Simulation summary

In the lab, C7H3IN4 (P21) at ambient pressure shows a volume of 13.22 Å³/atom (100 K, diffraction). Within r2SCAN+D3(BJ), C7H3IN4 [P21] (under 3 GPa) is found to have an average volume per atom of 11.3 Å3/atom.
Within rev-vdW-DF2, InAlTe3 [R3m] is found to have an average volume per atom of 31.8 Å3/atom.